First-principles data

r²SCAN+rVV10 run on iron chromium sulfide (C2/m) finished: cell volume per atom = 13.4 A^3/atom [expt.: FeCr2S4 (Fd-3m): volume 17.85 Å³/atom (diffraction)]
rVV10 run on BaSrGe4P4 (P2/m) finished: lowest q = 0 optical phonon frequency ν_opt (minus sign if imaginary) = 68.05 cm^-1
DFT-PBEsol run on Mg2BN2Cl (C2/c) finished: lowest q = 0 optical phonon frequency ν_opt (minus sign if imaginary) = 55.48 cm^-1, average ε∞ = 3.421, directionally averaged long-wavelength refractive index = 1.850
PET-OMat-S (machine-learned potential) run on MoTa7 (Cmmm), -2.4% biaxial strain in the (010) plane finished: cell volume per atom = 17.6 A^3/atom
PET-OMat-S (machine-learned potential) run on AlLiH2 (Cmcm) (remark: doubtful: it relaxed to a cell whose proportions differ from the given one's by over 8%) finished: E_f = -0.09 eV per atom
PET-OMAD-S (machine-learned potential) run on ZnAgMg (I4mm) finished: incompressibility = 72 GPa
DFT-r2SCAN run on Cd2Si2AsSb3 (C2) finished: mass density = 5.227 g/cm³, mean distance to the closest neighbouring atom = 2.535 Å, unit-cell edge length a = 13.21 Å, b = 6.273 Å, c lattice constant = 6.212 Å, interaxial angle β in the conventional cell = 117.1 °
DFT-r2SCAN run on Ca3SrTe3S (Amm2) finished: mass density = 4.134 g/cm³, mean distance to the closest neighbouring atom = 3.077 Å, unit-cell edge length a = 4.436 Å, b = 12.66 Å, c lattice constant = 8.908 Å, average distance from S to its 6 nearest neighbors = 3.047 Å